trigonal SrZn2As2 in P-3m1 by PBEsol => volume 22 Å³/atom
orthorhombic AgAu2 (0 1 0) in Immm, 4.1 Å film by PBEsol => surface energy 1.2 J/m2
cubic Na2MoO4 in Fd-3m, neutral missing sodium atom, 28-atom cell by PBEsol => net spin moment of the cell 1 μB, largest spin moment on one atom 0.089 μB
trigonal In3PAs2 (11-20) in P3m1, 8.5 Å film by HSE06 => ionization potential 5.4 eV
orthorhombic HfGeO4 in Cmmm, neutral missing hafnium atom, 48-atom cell, from the pure elements by r²SCAN (remark: doubtful: it includes the strain energy of another functional's geometry) => formation energy 17.0 eV
Mg2CdZnS4 in R-3m, (11-20) surface, 5.5 Å film by LAK => ionization potential 4.8 eV
B2 NiAl (1 1 0) in Pm-3m, 4.0 Å film by optB86b-vdW => work function 4.9 eV [expt.: work function 4.81 eV (CsCl structure (B2), (110) face, photoemission low-energy cutoff)]
trigonal HfZrSnSe6 in P3m1, neutral missing tin atom, 36-atom cell, from the pure elements by PET-OMat-S+D3(BJ) (machine-learned potential) => formation energy 4.6 eV
orthorhombic WMoTe4 in Pmma, ultrathin sheet, 1 layer by rev-vdW-DF2 => formation energy -0.1 eV/atom
VMnP in P4/nmm, (100) surface, 6.9 Å film by PBE (remark: doubtful) => density of states within about 0.2 eV of the Fermi level 0.870 states/eV per atom, spin polarisation near the Fermi level -12.78 %, largest spin moment on one atom 3.005 μB
trigonal HgCd2ZnO4 (11-20) in P3m1, 6.9 Å film by PBEsol => surface energy 0.5 J/m2
Ge2AsP, substitutional silicon on the arsenic site (site 3 of 3) in a sheet, 16.7% Si by LDA => net spin moment of the cell 1 μB, largest spin moment on one atom 0.174 μB